Computed values

[PBEsol] L12 Fe3Pt [Pm-3m, cubic]: stiffness matrix element C12 = 165.1 GPa, stiffness matrix element C44 = 101.3 GPa, largest local spin magnetic moment μ_spin = 2.609 Bohr magnetons, ν (Hill average) = 0.355, polycrystalline longitudinal sound velocity = 4.633 km s⁻¹, polycrystalline shear wave velocity = 2.199 km s⁻¹; vs experiment: ordered moment = 2.7 μB (Cu3Au type, for Fe, 4.2 K, atomically ordered)
[PBEsol] manganese silver nitride (Mn3AgN) [P-4m2, tetragonal], (001)-plane biaxial strain: -1%: V/N = 11.4 Å^3/atom; vs experiment: unstrained Mn3AgN (Pm-3m): volume = 12.99 Å³/atom (diffraction)
[PBEsol] cadmium zinc scandium oxide (CdZnSc4O8) [F-43m, cubic]: ρ_calc = 4.651 g/cm^3, mean nearest-neighbor separation = 2.077 angstrom, lattice parameter a = 8.851 angstrom, average distance from the Sc site to its 6 nearest neighbors = 2.110 angstrom
[PBE] intermetallic Co3Cu3Sn2 [Pmm2, orthorhombic], uniaxially strained by -2.4% along [100]: net magnetic moment μ = 0.30 μ_B/atom
[PBE] barium calcium zirconium oxide (BaCaZr2O6) [P4/mmm, tetragonal], lattice fixed to that of SrCaZr2O6: mean nearest-neighbor separation = 2.229 angstrom, average distance from the Ba site to its 12 nearest neighbors = 2.976 angstrom
[LDA] zinc antimonide (Zn3Sb2) [Pn-3m, cubic]: V/N = 23.2 Å^3/atom
[LDA] In3Te2S [I4/mmm, tetragonal]: density of states within about 0.2 eV of the Fermi energy = 0.449 states/eV per atom
[PBE] potassium tantalum niobium oxide (K2TaNbO6) [P4/mmm, tetragonal], (001)-plane biaxial strain: +1%: strain energy = 3.485 meV atom⁻¹, average in-plane normal stress (+ tensile, − compressive) = 4.184 GPa
[LDA] iron oxide (FeO) [I-4m2, tetragonal], at a pressure of 4.5 GPa (remark: doubtful): density of states within about 0.4 eV of the Fermi energy = 1.015 states/eV per atom, largest local spin magnetic moment μ_spin = 1.892 Bohr magnetons; vs experiment: FeO (Fm-3m): ordered moment = 4.03 μB (for Fe, for the composition Fe₀.₉₉O, at 8 K, by neutron diffraction, on a powder)
[EAM (force field)] intermetallic WMo [Cmmm, orthorhombic] (remark: without LO-TO splitting): top zone-centre optical mode = 267 cm⁻¹
[PBE] Pb5HgSTe5 [Cm, monoclinic]: average electron effective mass = 0.32 m0
[MACE-MPA-0 (machine-learned potential)] In3PSb2 [Imm2, orthorhombic], uniaxially strained by +1.5% along [100]: V/N = 32.7 Å^3/atom
[HSE06] zirconium titanium oxide (ZrTi3O8) [Pm, monoclinic], uniaxially strained by +2% along [100]: theoretical E_g^dir = 4.691 eV
[r²SCAN] SrSnTi2O6 [Fm-3m]: average electron effective mass = 0.65 m0
[HSE06] K5Cl4I [R-3m, rhombohedral], at a pressure of 2 GPa: theoretical energy band gap = 4.94 eV
[HSE06] titanium tin oxide (Ti2SnO6) [C222, orthorhombic]: theoretical E_g^dir = 5.229 eV
[PBE0] indium gallium aluminum oxide (In2GaAlO6) [R3, rhombohedral], at a pressure of 10 GPa: theoretical energy band gap = 4.62 eV
[r²SCAN] scandium gallium oxide (ScGaO3) [R3c, rhombohedral]: theoretical E_g^dir = 4.231 eV
[PET-MAD-S 1.6+D3(BJ) (machine-learned potential)] WMo3S7Se [P3m1], -1.5% uniaxial strain along [1-100]: V/N = 18.0 Å^3/atom
[rev-vdW-DF2] GeWS2Te2 [P3m1]: V/N = 22.5 Å^3/atom
[PBEsol] rubidium niobium chloride (Rb2NbCl6) [Fm-3m, cubic]: density of states within about 0.2 eV of the Fermi energy = 0.872 states/eV per atom
[PET-OMAD-S (machine-learned potential)] tungsten sulfide (WS2) [P21/c, monoclinic], uniaxially strained by -1% along [001]: strain energy = 0.615 meV atom⁻¹, tension-positive uniaxial stress = -0.904 GPa
[PBE] potassium tantalum niobium sulfide (K2TaNbS6) [Pmm2, orthorhombic]: density of states within about 0.2 eV of the Fermi energy = 0.131 states/eV per atom
[SevenNet-0 (machine-learned potential)] intermetallic Fe3CoNi2 [P4/mmm, tetragonal]: V/N = 11.3 Å^3/atom
[PW91] cadmium mercury sulfide (CdHg4S5) [I-4m2, tetragonal]: V/N = 26.9 Å^3/atom
[PBE] zirconium titanium tin sulfide (ZrTi2SnS8), isolated sheet: theoretical energy band gap = 0.37 eV
[PBE] hafnium titanium niobium nitride (HfTi3NbN5) [R3m, rhombohedral], +1% equibiaxial strain in (0001), other strain components zero: density of states within about 0.2 eV of the Fermi energy = 0.429 states/eV per atom, strain energy = 3.727 meV atom⁻¹, average in-plane normal stress (+ tensile, − compressive) = 5.935 GPa
[PBEsol] Pb3CdSe4 [R-3m]: E_f = -0.52 eV per atom
[PBEsol] intermetallic Li4NiHg2Sn [R3m, rhombohedral]: E_f = -0.36 eV per atom
[PBEsol] intermetallic AgIn [P4/mmm, tetragonal], Cmmm starting structure: V/N = 19.6 Å^3/atom
[PBE] clinopyroxene NaTiSi2O6: theoretical energy band gap = 0.18 eV
[rev-vdW-DF2] SbI3 [P63, hexagonal], uniaxially strained by -3.6% along [11-20]: average electron effective mass = 0.43 m0